Computed values

crystal	space group	experiment	method	remark	result
olivine-type MgAl2S4	-	band gap 4.14 eV (single crystal, 300 K, optical energy gap)	DFT-HSE06	-	calculated least direct gap 4.06 eV
orthorhombic Sr2HfS4	Pbca	-	DFT-HSE06	-	calculated least direct gap 2.43 eV; calculated band gap with spin-orbit coupling 2.39 eV
MgIn2Ge3Te2	C2	-	DFT-HSE06	-	calculated least direct gap 0.83 eV; calculated band gap with spin-orbit coupling 0.73 eV
monoclinic Ba2Hf3O8	C2/m	-	DFT-HSE06	-	calculated least direct gap 5.77 eV
monoclinic Cu2SnSeS2	Cc	-	DFT-HSE06	-	calculated least direct gap 0.58 eV
rhombohedral Sr3Ta4O12F2	R-3m	-	DFT-HSE06	-	calculated least direct gap 5.26 eV
spinel ZnIn2O4	Fd-3m	-	r²SCANh	-	calculated least direct gap 2.82 eV; density 6.77 g/cm³; energy above competing phases 32 meV/atom
orthorhombic Lu3SbO7	Cmcm	-	DFT-HSE06	-	calculated least direct gap 5.01 eV; calculated band gap with spin-orbit coupling 4.71 eV; density 9.05 g/cm³; energy above competing phases -28 meV/atom
monoclinic BaGe7N10	Pc	-	DFT-HSE06	-	calculated least direct gap 3.98 eV; calculated band gap with spin-orbit coupling 3.87 eV
orthorhombic Cu2HgGeTe2S2	Fmm2	-	DFT-HSE06	-	calculated least direct gap 0.55 eV; calculated band gap with spin-orbit coupling 0.37 eV
monoclinic Ag2HfTe3	C2/m	-	r²SCAN+rVV10	-	calculated least direct gap 0.76 eV
orthorhombic AgMgInSe3	C2221	-	DFT-HSE06	-	calculated least direct gap 1.72 eV
tetragonal MgZn4Se5	I-4	-	DFT-HSE06	-	calculated least direct gap 2.70 eV; calculated band gap with spin-orbit coupling 2.56 eV
CsSmSiS4	P212121	-	DFT-HSE06	4f levels left out	calculated least direct gap 3.84 eV
orthorhombic K2S5	P212121	-	DFT-HSE06	-	calculated least direct gap 2.75 eV
tetragonal AgMg2InTe4	I-42m	-	DFT-HSE06	-	calculated least direct gap 2.01 eV